Calculated properties

cubic AlP ((001) plane strained biaxially by +1.6%, remaining dimensions unchanged) was studied in GFN1-xTB (tight binding) (remark: without LO-TO splitting), where its highest Γ-point phonon frequency equals 349 cm-1. Experiment gives unstrained AlP (sphalerite, F-43m) a zone-centre TO phonon of 439 cm⁻¹ (298 K).

rhombohedral HfMn2Ru9 in R3m, #160 was studied in GGA-PBE, where its cell volume per atom equals 14.0 Å^3/atom.

Within MACE-MPA-0 (machine-learned potential), shandite-type Ni3Pb2Se2 in R-3m (+0.75% biaxial strain in the (10-10) plane) is found to have a cell volume per atom of 19.5 Å^3/atom. In the lab, unstrained Ni3Pb2Se2 (R-3m) shows a volume of 18.59 Å³/atom (diffraction).

rhombohedral IrNi3Si4 in R3, #146 was studied in DFT-LDA, where its calculated bandgap equals 0.00 eV.

LiBO2 in P21/c was studied in GLLB-SC, where its calculated minimum direct band gap equals 9.635 eV. Experiment gives LiBO2 (P21/c) an optical gap of 7.56 eV (vacuum-UV transmission cutoff).

tetragonal GeNb9Ni4 in I4/mcm, #140 was studied in GGA-PBE, where its E_f equals -0.21 eV/atom.

Within GGA-PBE, tetragonal Br4Ca3F2 in I4/mmm, #139 is found to have an E_f of -2.60 eV/atom.

Within AM05, YTlO3 in R32 (on the lattice of YInO3) is found to have a calculated bandgap of 1.28 eV.

Within GGA-PBE, tetragonal OZn in P42/mnm, #136 (-0.5% (001) biaxial strain) is found to have an a-axis lattice constant of 5.594 Å, a c lattice constant of 3.303 Å, a crystal density of 5.228 g/cm3, an average nearest-neighbor distance of 1.969 Å, a minimum first-shell distance around Zn of 1.969 Å and a longest center-to-vertex distance in the Zn coordination polyhedron of 2.039 Å. As measured, unstrained OZn (zincite, P63mc) has a density of 5.61 g/cm³.

Within GGA-PBE, cubic GeMnNiRh in F-43m, #216 is found to have a calculated bandgap of 0.00 eV.

rhombohedral BiSbSeTe2 in R3m, #160 (uniaxial strain ε = -2.4% along [0001]) was studied in PET-MAD-S 1.6+D3(BJ) (machine-learned potential), where its cell volume per atom equals 31.3 Å^3/atom.

trigonal CrMnSe2 in P-3m1, #164 was studied in GGA-PBE (remark: not the ground state), where its a-axis lattice constant equals 3.801 Å, its c lattice constant equals 5.902 Å, its crystal density equals 5.955 g/cm3, its average nearest-neighbor distance equals 2.630 Å, its minimum first-shell distance around Cr equals 2.615 Å and its longest center-to-vertex distance in the Cr coordination polyhedron equals 2.951 Å.